First-principles data

Formula; Space group; System; observed; Functional; Remark; Result
Ti2CuGa5; P4/mmm; -; -; r²SCAN; -; formation energy from the elements -0.4 eV/atom
C15b LaMgNi4; -; -; -; a calculation of the electrons' pair interaction (RPA screening on LDA's bands, with Morel-Anderson retardation); -; renormalised Coulomb pseudopotential (phonon energy 25 meV) 0.12
hexagonal TaAlB4; P6/mmm; -; -; r²SCAN; -; "density ρ 7.90 g cm⁻³; cohesive energy of the solid 6.43 eV/atom; DOS at EF 0.115 per eV per atom"
C15 HfW2; Fd-3m; -; volume = 18.16 Å³/atom (diffraction); GGA-PBE; -; V/N 18 A^3/atom
trigonal Er3Pt2(10-10) slab; P-3m1; -; -; r²SCAN; -; work function 2.9 eV
monoclinic EuO(OH); P21/m; -; -; a learned potential, on slabs that it relaxed and DFT didn't; -; "average surface energy of the equilibrium crystal shape from slabs relaxed with a machine-learned potential rather than DFT 0.65 J m⁻²; area fraction of the dominant facet family in the Wulff shape (MLIP-relaxed slabs, no DFT relaxation) 34 %; flatness of the equilibrium crystal shape from slabs relaxed with a machine-learning potential rather than DFT 1.62; elongation of the equilibrium crystal shape from slabs relaxed with a machine-learned potential rather than DFT 1.15; Wulff particle sphericity Ψ (surface slabs relaxed by a machine-learning force field, not DFT) 0.85"
PbHfSe3; Pnma; interstitial H; -; r²SCAN+rVV10, against HSE06's band edges; -; "donor ionization energy ΔED from the conduction band edge 0.48 eV; interstitial hydrogen acceptor energy EA − EV 1.09 eV; distance of the deepest charge transition level from the closer band edge 0.48 eV"
Si: the Si(001) surface with 1 Cl, 1 P and 4 H added, structure f99172; -; -; -; our DFT code (PBEsol); -; relative energy (starting structure = 0) -1.06 eV
monoclinic Cu2Al2SeS3; Pm; -; -; HSE; -; computed band gap 2.8 eV
orthorhombic RuRh5AsP2; Imm2; -; -; r²SCAN; -; V/N 14 A^3/atom
tetragonal SrThSb; I4/mmm; face: (0 0 1); -; r²SCAN+rVV10; -; "weighted surface energy of the Wulff shape 0.78 J m⁻²; Wulff area ratio A_{hkl}/A_total for the dominant form 43 %; flatness of the Wulff construction 1.78; elongation of the equilibrium crystal shape 1; sphericity of the Wulff shape 0.86; formation energy at a particle size of 5 nm -0.674 eV/atom"
AlOBr; Pca21; -; -; r²SCAN+rVV10; -; "density ρ 3.42 g cm⁻³; energy relative to competing phases 29 meV per atom; cohesive energy of the solid 5.09 eV/atom"
tetragonal SrSnAs2; I4/mcm; -; -; HSE06 with spin-orbit coupling; -; "Eg (HSE06+SOC) 0.38 eV; VBM spin splitting (HSE06) 0.000 meV; HSE06 Rashba coefficient αR at the VBM 0.00 eV Å; CBM spin splitting (HSE06) 0.000 meV; αR (CBM, HSE06) 0.00 eV Å; HSE06 VBM valley splitting 0.000 meV"
trigonal Pt2Pb3; P-3m1; -; -; r²SCAN+rVV10; -; total magnetic moment per atom 0.0 Bohr magnetons per atom
niobium-doped WSe2 with a dopant concentration of 10^18.5 cm⁻³, annealed at 675 °C after growth at 800 °C, an anion share of 0 and a hydrogen partial pressure of 10^−4 bar; -; -; -; VASP (PBEsol with hybrid band edges); -; "log10 p (cm^-3) 17.77; acceptor level above the valence band maximum 0.139 eV; log10 of the solubility limit in cm⁻³ 20.34; thermodynamic supersaturation -0.820 eV"
Ni3RhAs8; P2/m; -; -; r²SCAN; -; "density ρ 7.31 g cm⁻³; energy relative to competing phases 16 meV per atom; cohesive energy of the solid 3.87 eV/atom; DOS at EF 0.25 per eV per atom"
KCuSc2S4; R3m; element: Cu, temperature: 600, vacancies: 0; -; PET-MAD, by classical dynamics; an upper limit; "log10 of the Cu tracer diffusivity (or its upper bound) at 600 K in the defect-free crystal from universal MLIP molecular dynamics -5.95 cm²/s; log ionic conductivity log₁₀ σ_Cu at 600 K, or its upper bound, from universal-potential MD simulations of the ideal crystal -1.51 S/cm"
knock-on displacement of Cd in InP at a strain of +1.5%; -; -; -; PBEsol with the dimer method; -; recombination barrier 0.306 eV
monoclinic Pb(HF)(AsF6)2; P21/c; -; -; r²SCAN; -; "density ρ 3.86 g cm⁻³; energy relative to competing phases -16 meV per atom; cohesive energy of the solid 3.61 eV/atom"
Cd- and Te-doped GaSe (N_Cd = 10^17.3 cm⁻³, N_Te = 10^19.5 cm⁻³, T_growth = 750 °C, anion share = 1); -; -; -; HSE06 defect energies in mass-action equilibrium; -; "log10 p (cm^-3) 15.97; log₁₀ of the charge carried by compensating defects in e per cm³ 14.39"
orthorhombic BaSi(001) slab; Pnma; -; -; GGA-PBE; -; work function 2.5 eV
CdAl2O(BO3)2; R32; -; -; HSE; -; computed band gap 5.5 eV
InSe–GaSe alloy (10% GaSe) doped with Zn to 10^17.6 cm⁻³ and grown at 650 °C at anion share 0.9; -; -; -; our DFT code (r²SCAN); -; "log10 p (cm^-3) 17.29; log10 of the solubility limit in cm⁻³ 17.74; thermodynamic supersaturation -0.0332 eV"
CdTe:Li (N_Li = 10^18.3 cm⁻³, T_growth = 1000 °C, anion share = 0); -; -; -; our DFT code (r²SCAN); in holes, at the solubility limit; base-10 logarithm of the doping limit per cm³ 18.30